Simulation summary

r2SCAN predicts that PbSiCS in R3m, #160 (remark: doubtful: it includes the strain energy of another functional's geometry) has a formation energy of 0.4 eV/atom.
PBEsol predicts that HfSi2N4 in Cc, #9 (remark: doubtful: it includes the strain energy of another functional's geometry) has a formation energy of -1.3 eV/atom.
PBE predicts that Ti4C3N in R-3m, #166 (remark: doubtful: it includes the strain energy of another functional's geometry) has a formation energy of -1.1 eV/atom.
revTPSS predicts that titania-II (remark: doubtful: it includes the strain energy of another functional's geometry) has a formation energy of -3.0 eV/atom. As measured, TiO2 (phase not stated) has a formation enthalpy of -3.264 eV/atom (298 K).
PBE predicts that PdAuIn8 in C222, #21 has a formation energy of -0.2 eV/atom.
PBEsol gives NbCoPb in F-43m, #216 (remark: doubtful) a formation energy of 0.0 eV/atom.
PBE gives InAlO3 in R32, #155 a formation energy of -2.2 eV/atom.
PBE predicts that sodium tantalum oxide in R3c, #161 has a formation energy of -2.6 eV/atom. In the lab, NaTaO3 (orthorhombic perovskite, Pnma) shows a formation enthalpy of -1378 kJ/mol (powder, 298 K, oxide melt solution calorimetry with thermochemical cycle).